Computed values

Task: estimate the GGA-PBEsol result for trigonal CaRhO6Cl in P312 (remark: without LO-TO splitting).
Answer: highest phonon wavenumber at q = 0 (without LO–TO splitting) 717 cm^-1

Task: estimate the r²SCAN result for L10 VPt (+4.5% (100) biaxial strain) (remark: without LO-TO splitting).
Answer: highest phonon wavenumber at q = 0 (without LO–TO splitting) 169 cm^-1

Q: What does r²SCAN give for tetragonal CaAgCuSi2 in I-4m2 (at 6 GPa) (remark: without LO-TO splitting)?
A: The highest phonon wavenumber at q = 0 (without LO–TO splitting) is 479 cm^-1.

In experiments on Cu3N (cubic anti-ReO3, Pm-3m), the highest zone-centre phonon is 629.1 cm⁻¹ (film, FTIR reflectivity and transmissivity).
Q: What does r²SCAN give for cubic Cu3N (tricopper nitride) in Pm-3m ((110) biaxial strain, ε∥ = +2.4%, ε⊥ = 0) (remark: without LO-TO splitting)?
A: The highest phonon wavenumber at q = 0 (without LO–TO splitting) is 632 cm^-1.

Q: What does EAM (force field) give for MgTiPtCu in F-43m (remark: without LO-TO splitting)?
A: The highest phonon wavenumber at q = 0 (without LO–TO splitting) is 326 cm^-1.

Q: What does GGA-PBEsol give for tetragonal Hf2Si (dihafnium silicide) in I4/mcm (+2% strain along [110], no Poisson relaxation) (remark: without LO-TO splitting)?
A: The highest phonon wavenumber at q = 0 (without LO–TO splitting) is 348 cm^-1.

Q: What does GGA-PBEsol give for rhombohedral InNiF6 in R-3 (remark: doubtful; without LO-TO splitting)?
A: The highest phonon wavenumber at q = 0 (without LO–TO splitting) is 572 cm^-1.

Q: What does PET-MAD-S 1.6 (machine-learned potential) give for monoclinic GaB4As5 in Cm (remark: without LO-TO splitting)?
A: The highest phonon wavenumber at q = 0 (without LO–TO splitting) is 661 cm^-1.